First-principles data

HSE06 gives SrCa$_2$Zn in #123 (remark: without LO-TO splitting) a highest Γ-point phonon frequency of 147 cm^-1.
BEEF-vdW gives potassium sulfhydrate (KHS) in #11 (+2.4% equibiaxial strain in (001)) a cell volume per atom of 26 Å3/atom.
HSE03 gives Fr2AgGaF6 in Fm-3m (-1.5% biaxial strain in the (111) plane) (remark: without LO-TO splitting) a highest Γ-point phonon frequency of 502 cm^-1.
HSE06+D3(BJ) predicts that zirconium(IV) telluride (ZrTe$_2$) in #166 (at p = 4.5 GPa) (remark: without LO-TO splitting) has a highest Γ-point phonon frequency of 254 cm^-1.
HSE03 predicts that AuSn in #191 (remark: doubtful: it relaxed to a cell whose proportions differ from the given one's by over 8%) has a calculated band-gap energy of 0.0 eV. Experiment gives AuSn (B8_1, P63/mmc) a band gap of 0 eV (a metal, no gap).
HSE06 gives Cr$_2$Mn$_3$Al in #123 (+3% equibiaxial strain in (001)) a near-Fermi-level density of states (DOS, window half-width ≈ 0.2 eV) of 0.177 states/eV per atom, an E$_{strained}$ − E$_{unstrained}$ of 35.72 meV per atom and a mean biaxial stress (tension positive) of 16.45 GPa.
PBEsol+SOC predicts that AgCo$_2$BO$_4$ in #121 (remark: not the ground state; doubtful: the gap is so narrow that the bands may be crossed or inverted) has a calculated band-gap energy of 0.0 eV.
PBEsol gives Zn$_3$TeS$_2$ in #24 (+2% equibiaxial strain in (001)) a cell volume per atom of 20 Å3/atom.
r2SCAN predicts that TaAu in Pmmn has a lattice parameter a of 3.138 angstrom, a b lattice parameter of 3.701 angstrom, a unit cell dimension c of 6.033 angstrom, a crystal density of 17.91 g/cm³ and a ⟨d$_{NN}$⟩ of 2.835 angstrom.
r2SCAN+SOC gives BaCu$_2$Sn$_2$ in #12 a formation energy per atom of -0.4 eV per atom.
HSE06 gives YCu$_2$As$_2$ in #164 a cell volume per atom of 19 Å3/atom.
PET-OMAD-S (machine-learned potential) predicts that alpha-TiAu has a cell volume per atom of 16 Å3/atom. In experiments on TiAu (Pm-3m), the volume is 17.23 Å³/atom (diffraction).